At the DFT-r2SCAN level, trigonal ScBi$_{2}$Rb$_{3}$O$_{6}$ [P$\bar{3}$m1, no. 164] shows an energy of formation of -1.92 eV per atom.
At the DFT-r2SCAN level, tetragonal Al$_{4}$FeMn$_{2}$Si$_{2}$ [I4/mmm, no. 139] shows a density of 5.03 g/cm³, an energy above competing phases of 3 meV/atom and a cohesive energy of 4.17 eV/atom.
According to r2SCAN+U, monoclinic V$_{3}$CeCa$_{3}$NaO$_{13}$ [P2$_{1}$, no. 4] has a density of 3.76 g/cm³ and an energy above competing phases of 25 meV/atom.
At the a learned potential, harmonic, on a structure that the potential relaxed and DFT didn't level, trigonal SnCd$_{14}$Mg$_{2}$Sr$_{7}$As$_{16}$ [P$\bar{3}$m1, no. 164] (element: Sn) shows a lowest optical phonon at Γ (negative if imaginary) by a learned potential of 27 cm⁻¹, a highest phonon at Γ without the LO shift by a learned potential of 256 cm⁻¹, a lowest phonon among the waves that double the cell (negative if imaginary) by a learned potential of 22 cm⁻¹, a most imaginary phonon (negative, or 0 if there is none) by a learned potential of 0 cm⁻¹, a top of the phonon spectrum by a learned potential of 259 cm⁻¹ and a mean phonon frequency by a learned potential of 127 cm⁻¹.
At the DFT-r2SCAN level, hexagonal Sc$_{3}$B$_{4}$Br [P$\bar{6}$m2, no. 187] shows a volume of 12.5 Å³ per atom.
According to DFT-r2SCAN, the triclinic Bi$_{4}$O$_{7}$ (110) surface [P$\bar{1}$, no. 2] has a surface energy of 0.46 J/m².
According to the study of doping limits (r2SCAN, against HSE06's band edges), rhombohedral ZnCaBa$_{4}$Se$_{2}$O$_{12}$ [R$\bar{3}$m, no. 166] has a p-type doping limit above the valence-band top of 1.22 eV, a n-type doping limit below the conduction-band bottom of 0.59 eV and a lower doping limit of 0.59 eV.
According to DFT-HSE06, tetragonal BeCdTe$_{2}$ [I$\bar{4}$2d, no. 122] has a calculated least direct gap of 2.73 eV and a calculated band gap with spin-orbit coupling of 2.44 eV.
According to DFT-r2SCAN, trigonal Be$_{61}$La$_{4}$Si$_{6}$ [P3, no. 143] has a net moment of 0.00 μB per atom.
At the r2SCAN+rVV10 level, LiGdHg4Cd6Te6Se6 [P1] (remark: the magnetic order is undecided) shows a net moment of 0.29 μB per atom.
According to DFT-r2SCAN, cubic RhRu$_{7}$Si$_{8}$ [Pm$\bar{3}$m, no. 221] has a volume of 12.4 Å³ per atom.
According to DFT-r2SCAN, orthorhombic Al$_{3}$AgAsPS$_{2}$ [Pmc2$_{1}$, no. 26] has a density of 3.46 g/cm³, an energy above competing phases of 30 meV/atom and a cohesive energy of 4.01 eV/atom.
At the DFT-r2SCAN level, orthorhombic Y$_{2}$S$_{3}$ [Pnma, no. 62] shows a volume of 21.6 Å³ per atom. When Y2S3 (P21/m) is measured, the volume is 23.57 Å³/atom (293 K, diffraction).
According to r2SCAN+rVV10, tetragonal Na$_{4}$Cs$_{5}$Te$_{4}$ [I4/mmm, no. 139] has a mean surface energy of the equilibrium shape of 0.21 J/m², a share of the equilibrium shape on its main form of face of 52 %, a flatness of the equilibrium shape of 2.61, an elongation of the equilibrium shape of 1, a sphericity of the equilibrium shape of 0.80 and a formation energy of a 5 nm particle of -1.043 eV per atom.
According to r2SCANh, monoclinic V$_{7}$HfMnAg$_{7}$F$_{48}$ [C2/m, no. 12] has a density of 3.80 g/cm³ and an energy above competing phases of 31 meV/atom.
At the band alignment in G0W0 (on r2SCAN's bands) level, the rhombohedral YNaTe$_{2}$ (10$\bar{1}$4) surface [R$\bar{3}$m, no. 166] (remark: about 1.7 eV less on a face of like energy) shows an ionisation energy by G0W0 of 5.87 eV and an electron affinity by G0W0 at the most stable face of 3.43 eV.
According to r2SCAN+rVV10, the tetragonal TiS (001) surface [P4/nmm, no. 129] has a work function of 3.87 eV.
At the DFT-r2SCAN level, NiPt2Be3 [P-3m1] shows a net moment of 0.05 μB per atom.
At the DFT-PBEsol level, tetragonal Nb$_{5}$Ge$_{3}$ shows an energy of formation of -0.55 eV per atom.
According to r2SCANh, monoclinic Sn$_{7}$Al$_{16}$HgO$_{32}$ [Pm, no. 6] has a calculated band gap with spin-orbit coupling of 2.47 eV, a density of 4.21 g/cm³ and an energy above competing phases of 145 meV/atom.
At the DFT-r2SCAN level, orthorhombic InPdSb [Aem2, no. 39] shows a shear modulus of 31 GPa and a Young's modulus of 84 GPa.
According to DFT-r2SCAN, the tetragonal VHf$_{4}$Te$_{4}$ (110) surface [I4/m, no. 87] has an adsorption energy of whole NH3 in r2SCAN of -1.06 eV.
According to r2SCAN+rVV10, cubic HfPdBa$_{2}$O$_{6}$ [Fm$\bar{3}$m, no. 225] has a shear modulus of 107 GPa and a Young's modulus of 266 GPa.
According to DFT-HSE06, monoclinic Ni$_{3}$Ca$_{4}$O$_{10}$ [P2$_{1}$/c, no. 14] has a calculated band gap of 2.28 eV.
According to DFT-HSE06, trigonal ZnAgYAs$_{2}$ [P3m1, no. 156] has a volume of 21.2 Å³ per atom.
At the DFT-r2SCAN level, orthorhombic LuGe$_{2}$O$_{5}$F [Pnma, no. 62] shows a volume of 10.5 Å³ per atom.
According to DFT-r2SCAN, ZrVSi [Pnma] has a largest atomic moment of 0.69 μB, a magnetisation of 0.00 T, a size of the spin polarisation at Fermi level of 0.00 % and a lead of parallel spins over the best other order of -5 meV per magnetic atom.
At the PBE0 level, monoclinic TcSn$_{16}$Zr$_{6}$CeO$_{48}$ [C2/m, no. 12] (remark: the magnetic order is undecided) shows a net moment of 0.04 μB per atom.
At the DFT-r2SCAN level, hexagonal Ta$_{2}$HfB$_{2}$C$_{2}$ [P6$_{3}$/mmc, no. 194] shows a volume of 10.6 Å³ per atom.
At the DFT-r2SCAN level, orthorhombic HfGeSi [Cmcm, no. 63] shows a shear modulus of 88 GPa and a Young's modulus of 215 GPa.
At the r2SCAN+rVV10 level, rhombohedral AuCs$_{2}$ [R$\bar{3}$m, no. 166] shows a barrier to sliding of 0.32 meV/Å² and a barrier to sliding, at the harder gap if there are two of 0.32 meV/Å².
According to DFT-r2SCAN, orthorhombic Ni$_{3}$Co$_{7}$ [Amm2, no. 38] has a calculated band gap of 0.00 eV.